According to GGA-PBEsol, In1 Sb1 has a Hill shear modulus of 20.11 GPa, a VRH-averaged elastic modulus E of 52.14 GPa, a second-order elastic constant C11 of 60.54 GPa, a second-order elastic constant C12 of 33.73 GPa, a second-order elastic constant C44 of 26.40 GPa and a Poisson's ratio (Hill) of 0.296. When In1 Sb1 (F-43m) is measured, the shear modulus is 23 GPa (isotropic average), the Young's modulus is 61.9 GPa (zincblende, isotropic polycrystal average), the C11 is 67 GPa (single crystal, 298 K), the C12 is 37.35 GPa (zincblende, 298 K), the C44 is 30.71 GPa (single crystal, 300 K) and the Poisson's ratio is 0.27 (sphalerite). According to GGA-PBE, O6 Pb1 Ru1 Sr1 Zr1 (Pmmm) has a ΔH_f of -2.09 eV atom⁻¹. According to MACE-MPA-0+D3(BJ) (machine-learned potential), ordered ZnGe0.25Si0.75N2 (P-4) has a ΔH_f of -0.78 eV atom⁻¹. At the GGA-PBEsol level, Hf2 Nb1 O8 Ti1 (C2/m) (remark: doubtful) shows a density of states within about 0.4 eV of the Fermi energy of 0.312 states/eV per atom and an electron spin polarization in an energy window around E_F of 57.72 %. According to GGA-PBEsol, Ba4 O12 Sn1 Zr3 (P4/mmm) (biaxial ε_∥ = +2%, (001) plane) (remark: without LO-TO splitting) has a highest phonon wavenumber at q = 0 (without LO–TO splitting) of 746 1/cm. According to GGA-PBE, inverse Heusler Mn2CoAl (biaxial ε_∥ = +1.6%, (001) plane) (remark: doubtful) has a net magnetization of 0.50 μB/atom. In the lab, unstrained Mn2CoAl (F-43m) shows a saturation moment per atom of 0.4825 μB (polycrystal, spontaneous magnetisation from isotherms at 2 K up to 10 T). At the r²SCAN level, As1 Ga2 In3 N4 (Imm2) shows an atomic volume of 15.8 Å³ per atom. According to GFN1-xTB (tight binding), ordered Ge0.75Si0.25 (C2/m) (ε_[001] = +2%, uniaxial) (remark: without LO-TO splitting) has a highest phonon wavenumber at q = 0 (without LO–TO splitting) of 413 1/cm. At the GGA-PBEsol level, Ga1 In1 O3 (R-3) shows a length of lattice vector a of 5.242 angstrom, a length of lattice vector c of 14.12 angstrom, a density of 6.897 g/cc, a mean nearest-neighbour (NN) spacing of 1.988 angstrom, a shortest Ga–neighbor distance in the first coordination shell of 1.958 angstrom and a first-shell Ga bond distance (max.) of 2.071 angstrom. At the r²SCAN level, an isolated sheet of Pt1 Se4 Sn1 (uniaxial strain of +1.2% in the sheet plane, transverse to the shortest primitive vector) shows an ionisation energy of 5.82 eV. According to MACE-MPA-0 (machine-learned potential), ordered PbSn0.75Ge0.25 (P-43m) has a lowest optical-branch frequency at the BZ center (negative for an imaginary mode) of 21.72 1/cm. According to r²SCAN, C2 Ta1 V1 (P4/mmm) has a density of states within about 0.2 eV of the Fermi energy of 0.489 states/eV per atom and an average electron speed at the Fermi level of 5.342 10⁵ m/s.